Computed values

GaIn2Se3, 2D form; LDA (remark: doubtful: it includes the strain energy of another functional's geometry); formation enthalpy -0.4 eV/atom
ordered Sn0.5Si1.5Ge3Pb (#8); PBEsol; formation enthalpy 0.2 eV/atom
BiNbTa2Na4O12 (#139); MACE-MPA-0 (machine-learned potential); formation enthalpy -2.3 eV/atom
WC-type niobium nitride; PBE; formation enthalpy -1.2 eV/atom; vs lab value: NbN (ε, hexagonal, P63/mmc): formation enthalpy -234 kJ/mol, or -1.21 eV/atom
ordered GaSe0.5S0.5 (#31); rSCAN; formation enthalpy -0.7 eV/atom
CdPO3 (R3); PBE+D3(BJ); formation enthalpy -1.4 eV/atom
ZnSnSe2 (#160), 2D form, 1-layer; PBE+D3(BJ); formation enthalpy -0.3 eV/atom
YAlN2 (P3m1); PBE (remark: doubtful: it includes the strain energy of another functional's geometry); formation enthalpy -1.2 eV/atom
ZrRuN2 (R-3m); PBEsol (remark: doubtful: it includes the strain energy of another functional's geometry); formation enthalpy -1.0 eV/atom
Li2H4O2BrCl (#11); PBEsol; formation enthalpy -1.4 eV/atom
Ga4In2P3As3 (#1); PET-OMat-S (machine-learned potential); formation enthalpy -0.3 eV/atom
SnZrS2Se2 (#6), 2D form, 1-layer; PET-OMAD-S+D3(BJ) (machine-learned potential); formation enthalpy -0.8 eV/atom
Ti4CN3 (#166); PBEsol; formation enthalpy -1.7 eV/atom
GeSi3C3Sn (#156); PET-OMat-S (machine-learned potential); formation enthalpy 0.4 eV/atom
L10 FePt (#123); LDA (remark: doubtful: it includes the strain energy of another functional's geometry); formation enthalpy -0.1 eV/atom; vs lab value: formation enthalpy -45.9 kJ/mol (give or take 0.02)
Cd2MgZnSn4O12 (R3); r2SCAN (remark: doubtful: it includes the strain energy of another functional's geometry); formation enthalpy -1.8 eV/atom
α-tin monoxide, 2D form, 1-layer; LDA (remark: doubtful: it includes the strain energy of another functional's geometry); formation enthalpy -1.3 eV/atom
MoTi3Se4Te3S (#6); PBE+D3(BJ); formation enthalpy -0.8 eV/atom
NaNbO3 (R3c); PBE (remark: doubtful: it includes the strain energy of another functional's geometry); formation enthalpy -2.5 eV/atom; vs lab value: NaNbO3 (orthorhombic, Pbcm): formation enthalpy -1287 kJ/mol (298 K)
NbTiSi4 (#22); PET-OMAD-S (machine-learned potential); formation enthalpy -0.7 eV/atom
ordered InSe0.25S0.75 (#221); PBEsol; formation enthalpy -0.4 eV/atom
AgCa2Ge (#38); PBEsol; formation enthalpy -0.5 eV/atom
Al2SbBi (#122); PBE; formation enthalpy -0.1 eV/atom
ordered Cd0.75Zn0.25Se (#215); PBEsol; formation enthalpy -0.6 eV/atom